| Crystal | Space group | System | Theory | Remark | Result | experiment |
|---|---|---|---|---|---|---|
| Ag3Cu5O4 | Cm | [001] axis strained uniaxially by +0.8% | DFT (PBEsol) | - | orientationally averaged effective hole mass (harmonic average) 0.514 mₑ; elastic strain energy 0.053 meV/atom; tension-positive uniaxial stress 0.157 GPa | - |
| CdI2 | - | two-dimensional crystal, in-plane εxx = εyy = +1.6% | PET-MAD-S 1.6+D3(BJ) (machine-learned potential) | - | elastic strain energy 2.829 meV/atom; mean normal membrane stress (tension positive) 0.526 N/m | - |
| Nb4CN3 | Pmm2 | - | DFT (PBE) | - | mean atomic volume 10.8 Å³ per atom | - |
| ordered ScTa0.5Nb0.5O4 | P2 | ordered, space group P2, 50% unlike pairs | WC | doubtful: it includes the strain energy of another functional's geometry | ΔE relative to the P2 ordered structure (75% unlike pairs) 49.23 meV/atom | - |
| ordered MoS1.5Te0.5 | Imm2 | [100] axis strained uniaxially by -1.6% | PBE+D3(BJ) | - | mean atomic volume 19.0 Å³ per atom | - |
| HfNb2CrC4 | R3m | - | DFT-LDA | - | net spin moment 0.20 Bohr magnetons per atom | - |
| ordered Ga0.75Al0.25Sb0.25P0.25As0.5 | Pm | (001)-plane biaxial strain: +1.5% | DFT (PBEsol) | - | longest Al–X distance (X = first-shell neighbor) 2.500 Å; (001) out-of-plane strain -0.794 % | - |
| spinel CdCr2O4 | Fd-3m | magnetic ordering: ferromagnetic | DFT (PBEsol) | - | lattice constant a 8.589 Å; density 5.879 g/cc; average nearest-neighbor distance ⟨dNN⟩ 2.017 Å | CdCr2O4 (Fd-3m): density 5790 kg/m³; CdCr2O4 (spinel, Fd-3m): a = 8.584 Å |
| ZrVO4 | Pmc21 | magnetic ordering: ferromagnetic | r2SCAN meta-GGA | - | largest on-site spin moment 0.742 μ_B | - |
| WZ InAs | - | (0001)-plane biaxial strain: -4.5% | PET-OMAD-S (machine-learned potential) | - | mean atomic volume 26.5 Å³ per atom | unstrained InAs (F-43m): volume 27.79 Å³/atom (diffraction) |
| MoReS4 | P-6m2 | at 4 GPa | PBE+D3(BJ) | - | density of electronic states g(E) within roughly 0.2 eV on either side of the Fermi level 0.491 states/eV per atom | - |
| Zr2CN | P4/mmm | under uniaxial strain of +2.25% in the [100] direction, other dimensions fixed | DFT (PBEsol) | without LO-TO splitting | maximum zone-center phonon frequency (no LO-TO splitting) 520 1/cm | - |
| Os2P2NF | Pc | - | HSE06@PBE | - | theoretical Eg 1.09 eV | - |
| YLuIn2O6 | I-42m | - | DFT (PBE) | - | me* 0.30 mₑ | - |
| YGaO3 | R-3 | ordered, space group R-3, 71% unlike pairs | optB88-vdW | doubtful: it includes the strain energy of another functional's geometry | ΔE relative to the R32 ordered structure (71% unlike pairs) -44.43 meV/atom | - |
| HfWO5 | Pmn21 | on the lattice of TiWO5 | DFT (PBE) | - | average nearest-neighbor distance ⟨dNN⟩ 1.869 Å; mean radius of the first coordination shell around the hafnium site 1.964 Å | - |